Relaxed structures from a DFT study of Fe on Nb's site in LiNbO3 (R3c)

They can include metastable forms and reference structures, such as a clean host or a free molecule. Learned potentials proposed many of the starting structures, and made any amorphous part.

A periodic cell (FeLi16Nb15O48, charge -1, net moment 4 μB), relaxed in HSE06 with forces of up to 0.19 eV/Å left:
80
Lattice="-5.1376 -8.8986 0 -10.2753 0 0 -5.1376 -2.9662 -9.2559" pbc="T T T"
Li -5.078 -2.931 -9.146
Nb -17.968 -10.354 -8.57
Nb -12.81 -10.403 -8.517
Nb -15.411 -5.888 -8.52
Nb -10.269 -5.928 -8.53
O -14.465 -10.601 -7.661
O -9.297 -10.56 -7.742
O -12.214 -8.855 -7.661
O -17.322 -8.831 -7.681
O -9.284 -7.254 -7.665
O -14.412 -7.22 -7.657
O -11.908 -6.139 -7.656
O -6.777 -6.144 -7.667
O -11.82 -2.783 -7.695
O -14.84 -4.377 -7.589
O -9.63 -4.424 -7.647
O -6.667 -2.753 -7.572
Li -10.263 -9.008 -6.956
Li -15.407 -8.889 -6.978
Li -12.9 -4.371 -6.944
Li -7.634 -4.434 -6.887
Nb -12.847 -7.414 -6.23
Nb -7.712 -7.425 -6.235
Nb -10.293 -2.952 -6.241
Fe -5.144 -2.966 -6.247
O -10.843 -10.413 -5.383
O -16.063 -10.329 -5.36
O -8.699 -8.75 -5.356
O -13.849 -8.732 -5.36
O -8.378 -5.932 -5.356
O -11.35 -4.241 -5.379
O -13.889 -3.174 -5.373
O -11.221 -7.66 -5.348
O -16.355 -7.623 -5.342
O -13.494 -5.906 -5.344
O -6.246 -4.322 -5.31
O -8.694 -3.177 -5.321
Li -5.156 -5.894 -4.689
Li -7.668 -1.521 -4.698
Li -2.605 -1.508 -4.68
Li -10.267 -5.915 -4.607
Nb -7.613 -4.461 -3.962
Nb -15.411 -8.898 -3.911
Nb -10.259 -8.935 -3.936
Nb -12.887 -4.437 -3.935
O -11.913 -9.158 -3.079
O -11.875 -5.726 -3.059
O -9.357 -4.722 -3.065
O -12.232 -2.913 -3.055
O -6.773 -9.108 -3.027
O -14.772 -7.389 -3.03
O -9.652 -7.419 -3.046
O -6.711 -5.798 -2.998
O -4.234 -4.662 -3.038
O -7.09 -2.944 -3.003
O -9.293 -1.318 -3.028
O -4.132 -1.317 -3.01
Li -10.256 -3.015 -2.363
Li -12.803 -7.407 -2.323
Li -7.722 -7.421 -2.329
Li -5.141 -2.967 -2.334
Nb -10.233 -5.882 -1.627
Nb -5.149 -5.935 -1.599
Nb -7.702 -1.482 -1.609
Nb -2.555 -1.486 -1.595
O -11.272 -7.221 -0.788
O -13.459 -8.851 -0.748
O -8.318 -8.868 -0.698
O -6.127 -7.249 -0.689
O -13.771 -6.122 -0.749
O -8.638 -6.15 -0.707
O -10.893 -4.386 -0.73
O -5.772 -4.413 -0.717
O -8.708 -2.766 -0.687
O -3.56 -2.794 -0.718
O -11.205 -1.684 -0.698
O -6.069 -1.696 -0.72
Li -10.287 -8.854 -0.041
Li -12.811 -4.448 -0.026
Li -7.716 -4.446 -0.01

A periodic cell (FeLi16Nb15O48, charge -2, net moment 5 μB), relaxed in HSE06 with forces of up to 0.25 eV/Å left:
80
Lattice="-5.1376 -8.8986 0 -10.2753 0 0 -5.1376 -2.9662 -9.2559" pbc="T T T"
Li -5.146 -2.961 -9.128
Nb -17.992 -10.376 -8.545
Nb -12.843 -10.388 -8.545
Nb -15.401 -5.925 -8.545
Nb -10.274 -5.931 -8.524
O -14.494 -10.592 -7.673
O -9.312 -10.584 -7.672
O -17.334 -8.852 -7.669
O -12.218 -8.848 -7.677
O -14.414 -7.259 -7.667
O -9.297 -7.257 -7.65
O -6.781 -6.164 -7.683
O -11.913 -6.127 -7.656
O -14.786 -4.442 -7.67
O -9.618 -4.423 -7.652
O -11.828 -2.791 -7.676
O -6.728 -2.771 -7.674
Li -15.413 -8.903 -6.977
Li -10.303 -8.999 -6.919
Li -12.914 -4.371 -6.915
Li -7.6 -4.428 -6.931
Nb -12.846 -7.409 -6.229
Nb -7.711 -7.417 -6.229
Nb -10.272 -2.967 -6.229
Fe -5.138 -2.964 -6.217
O -16.057 -10.34 -5.352
O -13.847 -8.737 -5.351
O -11.224 -7.609 -5.354
O -8.352 -5.911 -5.362
O -11.258 -4.279 -5.362
O -10.888 -10.269 -5.318
O -8.675 -8.734 -5.339
O -16.344 -7.621 -5.342
O -13.504 -5.918 -5.34
O -6.215 -4.295 -5.32
O -13.726 -3.233 -5.316
O -8.654 -3.143 -5.33
Li -12.795 -10.387 -4.699
Li -5.152 -5.883 -4.69
Li -12.873 -1.515 -4.695
Li -10.275 -5.931 -4.59
Nb -10.31 -8.979 -3.954
Nb -12.895 -4.376 -3.953
Nb -7.618 -4.436 -3.955
Nb -15.412 -8.896 -3.911
O -9.663 -7.392 -3.074
O -11.842 -5.733 -3.073
O -9.319 -4.683 -3.078
O -11.935 -9.115 -3.015
O -6.771 -9.101 -3.028
O -14.765 -7.39 -3.023
O -6.694 -5.778 -3.013
O -4.215 -4.664 -3.013
O -12.198 -2.909 -3.013
O -7.063 -2.921 -3.005
O -9.294 -1.316 -3.021
O -4.139 -1.324 -3.007
Li -10.252 -3.029 -2.355
Li -12.8 -7.371 -2.348
Li -7.766 -7.403 -2.345
Li -5.137 -2.97 -2.314
Nb -10.277 -5.931 -1.683
Nb -5.147 -5.936 -1.597
Nb -7.709 -1.472 -1.598
Nb -2.562 -1.484 -1.597
O -11.292 -7.229 -0.766
O -8.648 -6.165 -0.76
O -10.888 -4.406 -0.766
O -13.489 -8.867 -0.706
O -8.351 -8.867 -0.724
O -6.128 -7.251 -0.71
O -13.783 -6.134 -0.717
O -5.777 -4.413 -0.713
O -8.701 -2.797 -0.723
O -3.568 -2.797 -0.712
O -11.217 -1.679 -0.698
O -6.077 -1.69 -0.704
Li -10.292 -8.852 -0.036
Li -12.795 -4.454 -0.034
Li -7.732 -4.481 -0.04

A periodic cell (FeLi16Nb15O48, charge -3, net moment 4 μB), relaxed in HSE06 with forces of up to 0.18 eV/Å left:
80
Lattice="-5.1376 -8.8986 0 -10.2753 0 0 -5.1376 -2.9662 -9.2559" pbc="T T T"
Li -5.142 -2.971 -9.132
Nb -17.977 -10.368 -8.561
Nb -15.397 -5.95 -8.555
Nb -12.848 -10.381 -8.545
Nb -10.274 -5.93 -8.516
O -14.499 -10.587 -7.67
O -9.309 -10.518 -7.731
O -17.321 -8.839 -7.669
O -12.212 -8.846 -7.666
O -14.411 -7.284 -7.667
O -6.787 -6.164 -7.674
O -11.915 -6.123 -7.651
O -14.743 -4.482 -7.72
O -11.821 -2.789 -7.671
O -6.749 -2.79 -7.714
O -9.305 -7.258 -7.643
O -9.614 -4.424 -7.646
Li -15.417 -8.911 -6.977
Li -10.307 -9.003 -6.911
Li -12.914 -4.362 -6.913
Li -7.58 -4.431 -6.929
Fe -5.098 -2.952 -6.31
Nb -12.85 -7.408 -6.223
Nb -7.708 -7.419 -6.232
Nb -10.274 -2.971 -6.223
O -8.372 -5.926 -5.35
O -11.233 -4.295 -5.353
O -16.059 -10.341 -5.344
O -10.942 -10.195 -5.287
O -13.845 -8.739 -5.339
O -8.673 -8.737 -5.337
O -16.345 -7.622 -5.333
O -11.23 -7.571 -5.342
O -13.52 -5.922 -5.339
O -6.254 -4.346 -5.282
O -13.654 -3.231 -5.31
O -8.657 -3.134 -5.327
Li -12.802 -10.395 -4.681
Li -5.155 -5.883 -4.675
Li -12.873 -1.517 -4.689
Li -10.275 -5.935 -4.572
Nb -10.331 -9.008 -3.98
Nb -12.909 -4.354 -3.967
Nb -7.585 -4.448 -3.979
Nb -15.413 -8.897 -3.908
O -9.659 -7.371 -3.07
O -11.849 -5.74 -3.075
O -9.344 -4.677 -3.073
O -11.942 -9.1 -2.979
O -6.773 -9.096 -3.025
O -14.761 -7.393 -3.02
O -6.702 -5.793 -2.983
O -4.23 -4.658 -3.016
O -12.19 -2.912 -2.991
O -7.068 -2.916 -2.995
O -9.304 -1.318 -3.016
O -4.136 -1.332 -3.007
Li -12.791 -7.365 -2.344
Li -7.785 -7.405 -2.342
Li -10.253 -3.046 -2.349
Li -5.143 -2.969 -2.326
Nb -10.264 -5.931 -1.73
Nb -5.147 -5.933 -1.595
Nb -7.7 -1.478 -1.602
Nb -2.57 -1.486 -1.594
O -11.294 -7.225 -0.767
O -8.638 -6.17 -0.755
O -10.89 -4.401 -0.769
O -13.485 -8.869 -0.702
O -8.366 -8.861 -0.732
O -6.121 -7.251 -0.707
O -13.768 -6.115 -0.737
O -5.779 -4.411 -0.705
O -8.701 -2.811 -0.731
O -3.571 -2.8 -0.705
O -11.225 -1.678 -0.699
O -6.072 -1.693 -0.695
Li -10.3 -8.838 -0.036
Li -12.775 -4.456 -0.036
Li -7.736 -4.49 -0.042

A periodic cell (FeLi16Nb15O48, charge -4, net moment 5 μB), relaxed in HSE06 with forces of up to 0.14 eV/Å left:
80
Lattice="-5.1376 -8.8986 0 -10.2753 0 0 -5.1376 -2.9662 -9.2559" pbc="T T T"
Li -5.132 -2.959 -9.125
Nb -17.973 -10.358 -8.56
Nb -12.831 -10.425 -8.587
Nb -10.256 -5.975 -8.579
Nb -15.402 -5.948 -8.557
O -14.502 -10.58 -7.653
O -9.308 -10.513 -7.733
O -17.31 -8.84 -7.662
O -14.427 -7.28 -7.664
O -6.789 -6.16 -7.672
O -14.734 -4.483 -7.723
O -11.836 -2.787 -7.67
O -6.74 -2.81 -7.701
O -12.253 -8.863 -7.623
O -9.292 -7.273 -7.643
O -11.92 -6.117 -7.637
O -9.652 -4.435 -7.609
Li -15.398 -8.917 -6.976
Li -10.328 -9.019 -6.923
Li -12.902 -4.368 -6.93
Li -7.601 -4.444 -6.93
Nb -12.803 -7.394 -6.278
Nb -10.234 -2.985 -6.273
Fe -5.107 -2.955 -6.308
Nb -7.72 -7.419 -6.229
O -16.057 -10.339 -5.337
O -10.949 -10.193 -5.283
O -13.854 -8.681 -5.295
O -8.67 -8.745 -5.331
O -16.357 -7.612 -5.332
O -11.212 -7.569 -5.341
O -13.52 -5.909 -5.33
O -8.382 -5.927 -5.35
O -6.256 -4.366 -5.282
O -11.239 -4.247 -5.311
O -13.675 -3.213 -5.31
O -8.639 -3.133 -5.325
Li -12.808 -10.371 -4.702
Li -5.149 -5.905 -4.687
Li -12.852 -1.53 -4.694
Li -10.277 -5.915 -4.573
Nb -10.336 -9.003 -3.977
Nb -15.391 -8.939 -3.967
Nb -12.911 -4.393 -4.023
Nb -7.584 -4.439 -3.972
O -9.655 -7.369 -3.067
O -11.848 -5.75 -3.068
O -9.347 -4.673 -3.074
O -11.948 -9.093 -2.979
O -6.779 -9.094 -3.012
O -14.807 -7.41 -2.973
O -6.721 -5.79 -2.976
O -4.238 -4.649 -2.997
O -12.234 -2.928 -2.963
O -7.053 -2.917 -2.991
O -9.294 -1.336 -3.017
O -4.153 -1.322 -3
Li -12.806 -7.371 -2.352
Li -10.276 -3.057 -2.363
Li -7.772 -7.414 -2.339
Li -5.124 -2.972 -2.313
Nb -10.269 -5.933 -1.729
Nb -2.521 -1.473 -1.653
Nb -5.105 -5.941 -1.649
Nb -7.71 -1.478 -1.6
O -11.29 -7.235 -0.764
O -8.653 -6.154 -0.752
O -10.899 -4.4 -0.77
O -13.495 -8.872 -0.7
O -8.367 -8.849 -0.72
O -6.134 -7.196 -0.651
O -13.748 -6.116 -0.736
O -5.778 -4.402 -0.687
O -8.693 -2.822 -0.728
O -3.579 -2.744 -0.665
O -11.204 -1.679 -0.702
O -6.084 -1.679 -0.694
Li -12.783 -4.433 -0.056
Li -10.283 -8.854 -0.041
Li -7.715 -4.507 -0.045

A periodic cell (FeLi16Nb15O48, charge -5, net moment 4 μB), relaxed in HSE06:
80
Lattice="-5.1376 -8.8986 0 -10.2753 0 0 -5.1376 -2.9662 -9.2559" pbc="T T T"
Li -5.135 -2.949 -9.126
Nb -12.814 -10.45 -8.625
Nb -17.973 -10.349 -8.555
Nb -10.242 -5.995 -8.619
Nb -15.406 -5.942 -8.555
O -9.311 -10.506 -7.732
O -17.299 -8.843 -7.653
O -14.443 -7.281 -7.661
O -6.789 -6.151 -7.667
O -14.72 -4.484 -7.724
O -11.855 -2.789 -7.663
O -6.729 -2.822 -7.691
O -14.506 -10.59 -7.649
O -12.27 -8.871 -7.597
O -9.276 -7.285 -7.646
O -11.926 -6.129 -7.641
O -9.675 -4.442 -7.577
Li -15.385 -8.931 -6.978
Li -10.343 -9.02 -6.93
Li -12.889 -4.388 -6.93
Li -7.609 -4.441 -6.921
Nb -12.776 -7.394 -6.314
Nb -10.207 -2.987 -6.31
Fe -5.12 -2.955 -6.31
Nb -7.732 -7.417 -6.221
O -16.054 -10.324 -5.338
O -10.962 -10.19 -5.276
O -8.665 -8.753 -5.328
O -13.856 -8.655 -5.27
O -16.365 -7.598 -5.327
O -11.196 -7.564 -5.337
O -13.515 -5.886 -5.346
O -8.398 -5.93 -5.346
O -6.255 -4.394 -5.28
O -11.252 -4.214 -5.277
O -13.7 -3.184 -5.298
O -8.622 -3.135 -5.323
Li -12.818 -10.357 -4.704
Li -15.408 -5.912 -4.696
Li -12.833 -1.533 -4.691
Li -10.289 -5.897 -4.567
Nb -12.903 -4.406 -4.076
Nb -15.381 -8.957 -4.003
Nb -10.344 -9 -3.976
Nb -7.581 -4.43 -3.969
O -9.651 -7.373 -3.062
O -11.845 -5.755 -3.058
O -9.345 -4.67 -3.073
O -11.949 -9.081 -2.972
O -6.789 -9.107 -3.013
O -6.748 -5.787 -2.963
O -4.245 -4.662 -3.001
O -7.034 -2.917 -2.994
O -9.278 -1.346 -3.022
O -4.172 -1.319 -2.995
O -14.831 -7.415 -2.949
O -12.256 -2.938 -2.938
Li -12.817 -7.364 -2.354
Li -10.292 -3.059 -2.378
Li -7.768 -7.428 -2.33
Li -5.106 -2.988 -2.314
Nb -10.277 -5.937 -1.732
Nb -5.081 -5.945 -1.689
Nb -2.496 -1.472 -1.691
Nb -7.722 -1.478 -1.595
O -11.285 -7.241 -0.754
O -10.903 -4.403 -0.766
O -13.505 -8.879 -0.698
O -8.366 -8.836 -0.723
O -13.734 -6.118 -0.737
O -8.668 -6.14 -0.745
O -5.775 -4.392 -0.689
O -8.683 -2.833 -0.731
O -11.19 -1.681 -0.702
O -6.095 -1.664 -0.692
O -6.138 -7.173 -0.623
O -3.586 -2.719 -0.641
Li -12.79 -4.419 -0.065
Li -10.266 -8.858 -0.041
Li -7.694 -4.519 -0.042

A periodic cell (FeLi16Nb15O48, charge +7), relaxed in HSE06 with forces of up to 0.21 eV/Å left:
80
Lattice="-5.1376 -8.8986 0 -10.2753 0 0 -5.1376 -2.9662 -9.2559" pbc="T T T"
Li -12.643 -7.422 -9.226
Li -10.234 -3.008 -9.164
Nb -15.176 -5.852 -9.003
Nb -17.86 -10.323 -8.615
Nb -12.98 -10.233 -8.608
Nb -10.294 -5.893 -8.548
O -14.611 -4.186 -7.911
O -14.48 -10.627 -7.602
O -9.484 -10.413 -7.649
O -17.418 -8.79 -7.613
O -12.299 -8.832 -7.596
O -9.173 -7.112 -7.577
O -11.899 -6.219 -7.603
O -9.768 -4.378 -7.6
O -11.933 -2.733 -7.581
O -14.659 -7.029 -7.508
O -6.696 -2.789 -7.491
Fe -5.09 -2.897 -7.185
Li -10.371 -8.661 -7.109
O -16.283 -5.967 -7.035
Li -12.729 -4.508 -6.961
Li -15.458 -8.839 -6.881
Li -7.995 -4.258 -6.842
Nb -10.369 -2.932 -6.184
Nb -7.816 -7.568 -6.097
Nb -12.886 -7.405 -6.144
O -5.846 -5.132 -6.138
O -4.77 -2.96 -5.531
Li -10.304 -5.885 -5.401
O -13.782 -3.024 -5.373
O -8.86 -8.834 -5.27
O -13.913 -8.713 -5.325
O -11.22 -7.699 -5.289
O -13.481 -5.864 -5.283
O -8.298 -5.889 -5.336
O -11.391 -4.252 -5.297
O -8.693 -3.271 -5.318
O -16.088 -10.369 -5.237
O -16.47 -7.733 -5.218
Li -7.963 -1.576 -4.603
Li -15.384 -6.062 -4.434
Li -2.535 -1.435 -4.444
Nb -15.44 -8.895 -3.886
Nb -10.195 -8.669 -3.761
Nb -12.816 -4.554 -3.792
Nb -7.909 -4.48 -3.798
O -7.078 -2.926 -3.172
O -11.904 -9.103 -3.099
O -4.254 -4.696 -3.062
O -6.753 -5.704 -3.02
O -12.316 -2.952 -2.999
O -9.266 -1.294 -2.969
O -4.178 -1.244 -2.975
O -6.747 -9.17 -2.906
O -14.849 -7.398 -2.94
O -9.545 -7.283 -2.838
O -11.884 -5.825 -2.837
O -9.464 -4.555 -2.848
Li -10.412 -2.821 -2.807
Li -5.18 -3.021 -2.485
Li -12.977 -7.423 -2.345
Li -7.568 -7.42 -2.323
Nb -7.552 -1.369 -1.73
Nb -5.175 -5.888 -1.569
Nb -2.7 -1.468 -1.57
Nb -10.338 -5.84 -1.53
Li -15.411 -8.841 -0.996
O -13.395 -8.844 -0.774
O -6.221 -7.194 -0.704
O -13.822 -6.181 -0.67
O -5.746 -4.375 -0.669
O -8.531 -2.87 -0.726
O -11.214 -1.699 -0.669
O -6.036 -1.687 -0.727
O -8.344 -8.858 -0.618
O -11.235 -7.221 -0.582
O -8.7 -6.027 -0.571
O -3.55 -2.801 -0.626
O -11.017 -4.369 -0.55
Li -2.747 -4.504 -0.045

A periodic cell (FeLi16Nb15O48, charge +7, net moment 2 μB), relaxed in HSE06 with forces of up to 0.14 eV/Å left:
80
Lattice="-5.1376 -8.8986 0 -10.2753 0 0 -5.1376 -2.9662 -9.2559" pbc="T T T"
Li -12.6 -7.432 -9.247
Li -10.278 -2.986 -9.173
Nb -15.162 -5.824 -9.041
Nb -17.971 -10.383 -8.566
Nb -10.25 -5.896 -8.55
Nb -12.985 -10.266 -8.532
O -9.53 -10.717 -7.774
O -14.406 -4.49 -7.798
O -14.555 -10.566 -7.6
O -17.494 -8.863 -7.584
O -12.247 -8.833 -7.587
O -14.478 -7.219 -7.552
O -9.137 -7.114 -7.577
O -11.817 -6.256 -7.588
O -9.783 -4.355 -7.604
O -11.958 -2.775 -7.564
O -6.892 -2.733 -7.516
Li -10.279 -8.844 -7.266
Fe -5.253 -3.251 -7.34
O -6.369 -5.764 -7.179
Li -12.664 -4.596 -7.014
Li -15.516 -8.874 -6.888
Li -8.064 -4.217 -6.861
O -6.113 -4.813 -6.349
Nb -10.406 -2.903 -6.198
Nb -12.788 -7.458 -6.121
Nb -7.79 -7.515 -6.094
Li -10.307 -5.855 -5.44
O -16.1 -10.317 -5.26
O -13.826 -8.749 -5.289
O -16.372 -7.65 -5.318
O -11.131 -7.684 -5.251
O -13.444 -5.894 -5.316
O -8.35 -5.912 -5.269
O -11.446 -4.224 -5.301
O -8.76 -3.281 -5.302
O -4.924 -2.675 -5.284
O -8.774 -8.816 -5.213
O -3.75 -2.807 -5.154
Li -7.958 -1.609 -4.604
Li -15.351 -6.025 -4.512
Li -7.55 -10.211 -4.363
Nb -15.385 -8.862 -3.917
Nb -12.752 -4.611 -3.756
Nb -7.949 -4.487 -3.787
Nb -10.154 -8.63 -3.742
O -7.082 -2.917 -3.201
O -11.847 -9.106 -3.076
O -6.737 -5.689 -3.053
O -4.232 -4.685 -3.114
O -12.292 -2.963 -3.014
O -9.253 -1.276 -3.008
O -6.7 -9.148 -2.914
O -14.816 -7.377 -2.95
Li -10.384 -2.819 -2.853
O -4.133 -1.236 -2.942
O -9.518 -7.276 -2.773
O -11.869 -5.87 -2.806
O -9.486 -4.573 -2.83
Li -5.18 -3.05 -2.39
Li -12.944 -7.437 -2.26
Li -7.55 -7.385 -2.286
Nb -7.534 -1.394 -1.748
Nb -5.172 -5.877 -1.6
Nb -2.693 -1.435 -1.578
Nb -10.328 -5.878 -1.428
Li -15.392 -8.748 -1.061
O -13.411 -8.884 -0.795
O -8.543 -2.922 -0.809
O -6.245 -7.135 -0.728
O -13.848 -6.193 -0.662
O -5.699 -4.328 -0.714
O -6.025 -1.698 -0.733
O -8.341 -8.839 -0.626
O -11.281 -7.237 -0.565
O -3.48 -2.782 -0.61
O -11.136 -1.63 -0.644
O -8.699 -5.992 -0.534
O -11.021 -4.389 -0.456
Li -2.72 -4.529 -0.014

A periodic cell (FeLi16Nb15O48, charge +1, net moment 2 μB), relaxed in HSE06 with forces of up to 0.13 eV/Å left:
80
Lattice="-5.1376 -8.8986 0 -10.2753 0 0 -5.1376 -2.9662 -9.2559" pbc="T T T"
Li -12.855 -7.415 -9.249
Li -5.143 -2.972 -9.234
Nb -10.288 -5.94 -8.551
Nb -17.97 -10.383 -8.549
Nb -12.799 -10.42 -8.502
Nb -15.398 -5.875 -8.514
O -14.466 -10.628 -7.651
O -17.363 -8.858 -7.664
O -12.21 -8.873 -7.654
O -14.409 -7.216 -7.65
O -9.268 -7.227 -7.658
O -11.915 -6.158 -7.667
O -9.675 -4.406 -7.672
O -11.862 -2.78 -7.651
O -9.369 -10.627 -7.627
O -6.764 -6.114 -7.644
O -14.815 -4.356 -7.62
O -6.66 -2.793 -7.59
Li -15.399 -8.901 -6.963
Li -10.265 -8.899 -6.956
Li -7.773 -4.422 -7.03
Li -12.875 -4.451 -6.944
Fe -5.017 -2.844 -6.367
Nb -12.854 -7.428 -6.239
Nb -7.68 -7.402 -6.24
Nb -10.28 -2.958 -6.231
O -10.813 -10.459 -5.455
O -13.868 -3.092 -5.476
O -16.044 -10.343 -5.359
O -13.851 -8.731 -5.359
O -11.209 -7.682 -5.356
O -16.341 -7.63 -5.353
O -13.458 -5.892 -5.35
O -8.27 -5.837 -5.36
O -11.326 -4.261 -5.356
O -8.638 -3.215 -5.354
O -8.707 -8.683 -5.343
O -5.912 -4.181 -5.349
Li -10.3 -5.951 -4.685
Li -7.69 -1.529 -4.665
Li -7.725 -10.349 -4.634
Li -15.345 -5.981 -4.605
Nb -15.412 -8.91 -3.911
Nb -10.241 -8.874 -3.915
Nb -12.839 -4.489 -3.91
Nb -7.799 -4.457 -3.879
O -11.899 -9.157 -3.088
O -6.723 -5.744 -3.057
O -4.237 -4.669 -3.081
O -12.241 -2.935 -3.07
O -7.073 -2.942 -3.073
O -6.773 -9.126 -3.043
O -14.787 -7.376 -3.045
O -9.654 -7.375 -3.017
O -11.87 -5.759 -3.006
O -9.385 -4.655 -2.992
O -9.277 -1.32 -3.038
O -4.122 -1.306 -3.046
Li -5.138 -2.965 -2.367
Li -12.864 -7.447 -2.328
Li -7.695 -7.432 -2.3
Li -10.31 -2.938 -2.291
Nb -5.158 -5.929 -1.607
Nb -7.709 -1.484 -1.614
Nb -2.576 -1.494 -1.606
Nb -10.282 -5.928 -1.53
O -13.471 -8.858 -0.735
O -8.317 -8.874 -0.701
O -11.301 -7.263 -0.692
O -6.162 -7.244 -0.727
O -13.814 -6.159 -0.698
O -8.663 -6.149 -0.685
O -10.924 -4.424 -0.68
O -5.783 -4.415 -0.73
O -8.718 -2.777 -0.708
O -3.578 -2.8 -0.731
O -11.21 -1.718 -0.727
O -6.08 -1.704 -0.734
Li -2.584 -4.441 -0.005
Li -5.122 -0.011 -0.008

A periodic cell (FeLi16Nb15O48, charge +2, net moment 1 μB), relaxed in HSE06 with forces of up to 0.15 eV/Å left:
80
Lattice="-5.1376 -8.8986 0 -10.2753 0 0 -5.1376 -2.9662 -9.2559" pbc="T T T"
Li -7.731 -7.411 -9.253
Nb -17.974 -10.384 -8.55
Nb -10.272 -5.94 -8.562
Nb -12.845 -10.367 -8.55
Nb -15.397 -5.87 -8.5
O -14.466 -10.633 -7.657
O -9.424 -10.624 -7.653
O -9.248 -7.219 -7.663
O -11.902 -6.2 -7.672
O -9.698 -4.403 -7.665
O -17.374 -8.872 -7.647
O -12.208 -8.899 -7.636
O -14.404 -7.202 -7.639
O -6.754 -6.107 -7.624
O -14.791 -4.328 -7.597
O -11.909 -2.793 -7.619
O -6.647 -2.83 -7.622
Li -10.248 -8.853 -6.98
Li -12.806 -4.545 -7.031
Li -7.803 -4.438 -7.015
Li -15.405 -8.895 -6.95
Fe -5.179 -2.835 -6.512
Nb -12.853 -7.426 -6.223
Nb -7.681 -7.405 -6.233
Nb -10.293 -2.952 -6.223
O -10.88 -10.512 -5.515
O -16.041 -10.333 -5.354
O -13.853 -8.728 -5.351
O -8.287 -5.843 -5.355
O -11.358 -4.253 -5.352
O -5.945 -4.177 -5.409
O -13.904 -2.993 -5.417
O -8.729 -8.687 -5.349
O -11.205 -7.685 -5.343
O -16.347 -7.631 -5.339
O -13.436 -5.877 -5.347
O -8.665 -3.225 -5.345
Li -10.283 -5.948 -4.727
Li -7.679 -10.279 -4.603
Li -15.338 -5.958 -4.603
Li -7.732 -1.531 -4.629
Nb -15.399 -8.901 -3.901
Nb -10.228 -8.846 -3.892
Nb -12.796 -4.52 -3.873
Nb -7.801 -4.467 -3.875
O -11.885 -9.159 -3.085
O -6.711 -5.747 -3.064
O -4.213 -4.664 -3.084
O -7.071 -2.946 -3.083
O -4.116 -1.325 -3.078
O -6.766 -9.133 -3.039
O -14.777 -7.374 -3.033
O -9.629 -7.387 -2.973
O -11.848 -5.803 -2.969
O -9.386 -4.661 -2.973
O -12.219 -2.954 -3.049
O -9.263 -1.32 -3.039
Li -5.137 -2.968 -2.378
Li -12.865 -7.471 -2.318
Li -7.667 -7.44 -2.318
Li -10.289 -2.928 -2.29
Nb -5.149 -5.925 -1.607
Nb -7.696 -1.484 -1.614
Nb -2.568 -1.502 -1.604
Nb -10.292 -5.918 -1.516
O -13.456 -8.852 -0.741
O -8.316 -8.882 -0.702
O -11.282 -7.262 -0.654
O -6.165 -7.235 -0.73
O -13.808 -6.158 -0.693
O -8.647 -6.143 -0.655
O -5.778 -4.412 -0.735
O -8.714 -2.765 -0.699
O -3.576 -2.802 -0.73
O -11.208 -1.722 -0.717
O -6.072 -1.707 -0.732
O -10.917 -4.426 -0.646
Li -15.41 -8.895 -0.072
Li -7.702 -4.416 -0.002
Li -5.116 -0.035 -0.011

A periodic cell (FeLi16Nb15O48, charge +2, net moment 5 μB), relaxed in HSE06 with forces of up to 0.19 eV/Å left:
80
Lattice="-5.1376 -8.8986 0 -10.2753 0 0 -5.1376 -2.9662 -9.2559" pbc="T T T"
Li -12.838 -7.372 -9.25
Li -7.738 -7.412 -9.25
Nb -17.969 -10.39 -8.554
Nb -10.271 -5.936 -8.56
Nb -12.836 -10.37 -8.544
Nb -15.404 -5.887 -8.514
O -14.46 -10.634 -7.657
O -9.421 -10.646 -7.66
O -9.25 -7.219 -7.661
O -11.9 -6.196 -7.665
O -9.687 -4.405 -7.661
O -17.381 -8.871 -7.649
O -12.196 -8.903 -7.621
O -14.4 -7.207 -7.646
O -6.753 -6.113 -7.629
O -14.783 -4.338 -7.61
O -11.898 -2.796 -7.635
O -6.627 -2.823 -7.637
Li -10.233 -8.867 -6.974
Li -12.8 -4.539 -7.036
Li -7.791 -4.43 -7.007
Li -15.405 -8.893 -6.942
Fe -5.146 -2.902 -6.54
Nb -12.853 -7.423 -6.222
Nb -7.688 -7.407 -6.231
Nb -10.294 -2.949 -6.227
O -10.831 -10.616 -5.45
O -16.046 -10.327 -5.364
O -13.854 -8.726 -5.354
O -8.293 -5.848 -5.354
O -11.368 -4.242 -5.357
O -5.984 -4.132 -5.432
O -13.943 -3.012 -5.434
O -8.74 -8.697 -5.35
O -11.204 -7.704 -5.34
O -16.349 -7.623 -5.348
O -13.447 -5.874 -5.349
O -8.673 -3.215 -5.337
Li -10.293 -5.941 -4.733
Li -7.696 -10.301 -4.62
Li -15.349 -5.927 -4.594
Li -7.742 -1.53 -4.61
Nb -15.409 -8.895 -3.906
Nb -10.216 -8.834 -3.873
Nb -12.809 -4.511 -3.87
Nb -7.796 -4.464 -3.875
O -11.881 -9.158 -3.089
O -6.714 -5.741 -3.062
O -4.209 -4.669 -3.059
O -12.226 -2.947 -3.051
O -7.083 -2.941 -3.072
O -4.118 -1.314 -3.058
O -6.774 -9.132 -3.048
O -14.786 -7.37 -3.036
O -9.619 -7.369 -2.97
O -11.845 -5.787 -2.97
O -9.381 -4.661 -2.972
O -9.269 -1.306 -3.034
Li -5.141 -2.968 -2.374
Li -12.872 -7.467 -2.326
Li -7.654 -7.435 -2.314
Li -10.29 -2.916 -2.295
Nb -5.149 -5.922 -1.602
Nb -7.694 -1.485 -1.612
Nb -2.57 -1.496 -1.602
Nb -10.285 -5.915 -1.515
O -8.31 -8.878 -0.699
O -13.455 -8.849 -0.749
O -11.282 -7.255 -0.658
O -6.167 -7.234 -0.736
O -13.811 -6.161 -0.689
O -10.921 -4.418 -0.653
O -5.777 -4.408 -0.729
O -8.717 -2.766 -0.701
O -3.573 -2.801 -0.727
O -11.203 -1.719 -0.721
O -6.071 -1.704 -0.73
O -8.648 -6.143 -0.644
Li -15.41 -8.889 -0.102
Li -5.104 -0.038 -0.01
